Computed values

Formula & Symmetry & System & experiment & Method & Remark & Result \\
\hline
fcc cobalt metal & - & - & saturation moment per atom 1.7 μB (fcc, bulk phase value) & r2SCAN meta-GGA & - & magnetic moment 1.84 μB/atom \\
monoclinic ordered Al$_{0.25}$Ga$_{0.75}$N & No. 8 & - & Al0.25Ga0.75N (alloy, P63mc): band gap 3.95 eV (film, 106 nm, 300 K, spectroscopic ellipsometry) & DFT (PBEsol) & - & calculated smallest direct gap 2.393 eV \\
monoclinic ZrPtS$_2$Te$_2$ & No. 6 & - & - & DFT (PBE) & - & density of states within about 0.2 eV of the Fermi level 0.186 states/eV per atom \\
η-TiNi$_3$ & No. 194 & - & volume 11.67 Å³/atom (diffraction) & MACE-MPA-0 (machine-learned potential) & - & volume 11.8 Å³/atom \\
orthorhombic Cd$_3$CoS$_4$ & No. 38 & neutral V$_{S}$ defect (next to 2 Cd and 2 Co), 32-atom cell, from the pure elements & - & DFT (PBE) & - & formation energy 2.66 eV \\
Zr2Ir & I4/mcm & (101) surface, 6.4 Å film & - & DFT-LDA & doubtful: it includes the strain energy of another functional's geometry & surface energy 2.28 J/m2 \\
Ge3SSeTe & P3m1 & (11-20) facet, 9.9 Å thick film & - & WC & - & calculated smallest direct gap 0.610 eV \\
trigonal YZrRu$_2$Cu$_2$ & No. 156 & - & - & r2SCAN meta-GGA & doubtful: it includes the strain energy of another functional's geometry & formation energy -0.25 eV/atom \\
trigonal Ca$_2$Mg$_4$AsBi$_3$ & No. 156 & - & - & PET-OMat-S (machine-learned potential) & - & formation energy -0.59 eV/atom \\
ordered Hf$_{0.5}$Zr$_{0.5}$STe$_{0.5}$Se$_{0.5}$ & - & atomically thin sheet & - & PET-MAD-S 1.6 (machine-learned potential) & - & formation energy -1.54 eV/atom \\
(10$\bar{1}$0)-oriented rhombohedral ordered Sc$_{0.5}$In$_{0.5}$N surface & No. 166 & 5.6 Å film & - & DFT-LDA & doubtful: it includes the strain energy of another functional's geometry & surface energy 2.84 J/m2 \\
orthorhombic dilithium cuprate & No. 71 & F$_{O}$ defect, 25% F & - & WC & - & net spin moment of the cell 1 μB; largest spin moment on one atom 0.326 μB \\
rhombohedral ordered Mg$_{0.5}$Cd$_{0.5}$SnO$_3$ & No. 146 & N$_{O}$ defect (4-fold site), 8.33% N & - & DFT (PBEsol) & doubtful & largest spin moment on one atom 0.502 μB \\
HfSiC2 & P3m1 & Al substituting for Si (site 3 of 3), 1 in 9 & - & MS2 & doubtful: it includes the strain energy of another functional's geometry & substitution energy 1.02 eV \\
thiospinel CuTi2S4 & Fd-3m & - & - & vdW-DF & doubtful & density of states within about 0.4 eV of the Fermi level 0.520 states/eV per atom \\
(11$\bar{2}$0)-oriented hexagonal ZrSiC$_2$ surface & No. 186 & 6.6 Å film & - & DFT (PBE) & doubtful: it includes the strain energy of another functional's geometry & surface energy 1.24 J/m2 \\
trigonal InGa$_5$N$_6$ & No. 156 & neutral V$_{N}$ defect (site 5 of 6), 36-atom cell & - & DFT (PBE) & - & mean outward shift of the defect site's first shell of neighbours -0.064 Å; largest shift of a host atom 0.260 Å \\
In4AsPSb2 & Pm & - & - & PBE+D3(BJ) & doubtful: it includes the strain energy of another functional's geometry & energy of mixing from In2PSb and In2AsSb in the P3m1 structure -0.115 meV/atom \\
(001)-oriented cubic stannic sulfide surface & No. 227 & 10.5 Å film & bulk SnS2 (CdI2 type (C6), P-3m1): smallest direct gap 2.88 eV (direct transition, optical absorption) & HSE06@PBE & - & calculated smallest direct gap 1.747 eV \\
NbAs & I41md & (110) surface, 7.3 Å film & - & DFT-LDA & doubtful: it includes the strain energy of another functional's geometry & surface energy 2.30 J/m2 \\
(100)-oriented TlSe-type thallium indium sulfide surface & No. 140 & 15.5 Å film & - & HSE06@PBE & - & electron affinity 4.72 eV \\
(110)-oriented orthorhombic ordered Ge$_{0.5}$Si$_{0.5}$O$_2$ surface & No. 20 & 15.2 Å film & - & HSE06 hybrid DFT & - & calculated band gap 5.81 eV \\
InLiO & P4/mmm & (110) surface, 10.4 Å film & - & DFT-LDA & - & work function 4.24 eV \\
TiSnGeSiO8 & P1 & - & - & r2SCAN+D3(BJ)-ATM & - & mean electronic relative permittivity 2.645; long-wavelength refractive index (mean over directions) 1.626 \\